{"formula": "cassiterite (tin dioxide)", "case": "-1.2% biaxial strain parallel to (100)", "xc": "HSE", "calculated lowest direct bandgap [eV]": 3.079, "strain energy [meV per atom]": 3.307, "mean in-plane normal stress in the tension-positive convention [GPa]": -3.674, "experiment": "unstrained SnO2 (P42/mnm): band gap 3.6 eV (bulk)"}
{"formula": "Nb5Zn", "sg": "Cmmm", "xc": "GGA-PBEsol", "average DOS within approximately ±0.4 eV of the Fermi level [states/eV per atom]": 0.961, "arithmetic mean of the Voigt and Reuss shear moduli [GPa]": 54.20, "polycrystalline Young's modulus (Hill) [GPa]": 147.3, "max. Γ phonon freq. (computed cell) [cm^-1]": 236.2, "Hill-averaged Poisson ratio": 0.359, "polycrystalline longitudinal sound velocity [km s⁻¹]": 5.330}
{"formula": "CaZnO2", "sg": "P4/mmm", "xc": "GGA-PBEsol", "remark": "doubtful: the cell and its end members may not have kept one structure", "excess enthalpy over a mechanical mixture of Fm-3m CaO and Fm-3m ZnO [meV per atom]": 96.62}
{"formula": "Pt5Rh", "sg": "P4/mmm", "xc": "DFT-LDA", "remark": "doubtful: it includes the strain energy of another functional's geometry", "formation energy per atom [eV per atom]": 0.01}
{"formula": "YAuIn5", "sg": "P4/mmm", "xc": "GGA-PBEsol", "calculated VBM–CBM gap [eV]": 0.00}
{"formula": "NbMo2Se2Te4", "sg": "P3m1", "case": "under an applied pressure of 3 GPa", "xc": "DFT-LDA", "average DOS within approximately ±0.2 eV of the Fermi level [states/eV per atom]": 0.423}
{"formula": "W2Se3Te", "sg": "P3m1", "case": "-1.5% biaxial strain parallel to (0001)", "xc": "GW (G0W0@PBEsol)", "calculated VBM–CBM gap [eV]": 1.24}
{"formula": "zircon lutetium orthovanadate", "xc": "DD-PBE0", "calculated lowest direct bandgap [eV]": 4.940, "experiment": "band gap 3.87 eV (luminescence excitation spectra)"}